First-principles data

- PtTiSi (No. 62), biaxially strained by +3% in the (001) plane: DFT (PBEsol) lattice parameter a 6.491 Å, length of lattice vector b 3.893 Å, cell length c 7.179 Å, density ρ 9.923 g/cm³, average nearest-neighbor distance ⟨d<sub>NN</sub>⟩ 2.466 Å, minimum first-shell coordination distance d<sub>min</sub> of Ti 2.627 Å; vs experiment: PtTiSi (Pnma): a = 6.335, b = 3.801, c = 7.336 Å (powder XRD, on the paper's own axes)
- SnGaZn<sub>3</sub>Pt<sub>3</sub> (No. 38): DFT (PBE) lattice parameter a 4.283 Å, length of lattice vector b 7.272 Å, cell length c 8.336 Å, density ρ 12.41 g/cm³, average nearest-neighbor distance ⟨d<sub>NN</sub>⟩ 2.647 Å
- rutile SnO2 (P42/mnm), +1.5% biaxial strain in the (001) plane: PBE0 calculated band gap E<sub>g</sub> 2.95 eV; vs experiment: unstrained SnO2 (P42/mnm): band gap = 3.62 eV (300 K)
- Ga2NP (P-6m2), on the lattice of Al2NP: vdW-DF-cx (remark: doubtful) D(E) averaged from about 0.2 eV below to about 0.2 eV above E<sub>F</sub> 0.075 states/eV per atom
- TiLaO<sub>2</sub>S (No. 123): DFT (PBE) mean atomic volume 15.4 Å³/atom
- Ti<sub>3</sub>Ge (No. 223): DFT (r2SCAN) calculated band gap E<sub>g</sub> 0.00 eV
- CrH<sub>2</sub> (No. 225): PET-OMat-S (machine-learned potential) (remark: not the ground state) C<sub>44</sub> 21.45 GPa, Voigt-Reuss-Hill Poisson ratio ν<sub>VRH</sub> 0.420, longitudinal wave speed c<sub>L</sub> in a polycrystal 6.186 km s⁻¹, isotropic aggregate V<sub>S</sub> 2.301 km s⁻¹, Debye temperature (elastic) 430.6 K
- TiBiO<sub>3</sub> (No. 221): DFT (PBEsol) mean atomic volume 12.1 Å³/atom
- AlTa<sub>4</sub>C<sub>3</sub> MAX phase: CHGNet 0.3.0 (machine-learned potential) mean atomic volume 12.8 Å³/atom; vs experiment: volume = 12.64 Å³/atom (293 K, diffraction)
- FeB-type TiSi (No. 62), -1% [010] uniaxial strain: DFT (PBE) D(E) averaged from about 0.2 eV below to about 0.2 eV above E<sub>F</sub> 0.295 states/eV per atom
- Li2ZnSnS4 (I-42m): PET-OMAD-S (machine-learned potential) mean atomic volume 20.7 Å³/atom
- Ga<sub>2</sub>CO (No. 156): SevenNet-l3i5 (machine-learned potential) (remark: without LO-TO splitting) highest phonon wavenumber at q = 0 (without LO–TO splitting) 642 cm⁻¹
- GeBi<sub>2</sub>In<sub>2</sub>Te<sub>7</sub> (No. 164): DFT (LDA) (remark: doubtful: it includes the strain energy of another functional's geometry) formation energy per atom -0.18 eV per atom
- InCo<sub>2</sub>Sb (No. 4), ε = +1.5% along [001], all other strain components zero: DFT (r2SCAN) (remark: doubtful: the average over energy may be far from the value at the Fermi level itself, and can even change the other way) D(E) averaged from about 0.2 eV below to about 0.2 eV above E<sub>F</sub> 0.576 states/eV per atom
- PtTiS<sub>2</sub>Se<sub>2</sub> (No. 156): PBE+D3(BJ) density ρ 6.413 g/cm³, average nearest-neighbor distance ⟨d<sub>NN</sub>⟩ 2.451 Å, lattice parameter a 3.542 Å, cell length c 22.16 Å, average Ti-site bond length (6 nearest neighbors) 2.505 Å
- Pb2FeTaO6 (P4/mmm): PET-OMat-S (machine-learned potential) G<sub>VRH</sub> 78.21 GPa, Young's modulus E in the Hill approximation 201.7 GPa, C<sub>11</sub> 309.4 GPa, C<sub>12</sub> 101.0 GPa, C<sub>13</sub> 97.70 GPa, C<sub>33</sub> 237.3 GPa